Compound & Space group & Case & Method & Remark & Result & experiment \\
\hline
cubic SrCaAuAg (110) surface & F$\bar{4}$3m, cubic & 10.5 Å film & MACE-MPA-0 (machine-learned potential) & - & γ$_{surf}$ 0.4 J/m² & - \\
CdSiP2 & I-42d & Cu substituting for Si, 1 in 10 & HSE06 hybrid DFT & doubtful: the moment doesn't fit the electron count, so bands are partly filled on this k-mesh & calculated largest energy gap near the Fermi level 1.434 eV; calculated energy separation between the highest filled and lowest empty states 0.000 eV; total magnetic moment per cell 0.750 μB; highest spin magnetic moment among all atomic sites 0.139 μB & undoped CdSiP2 (chalcopyrite, I-42d): band gap = 2.15 eV \\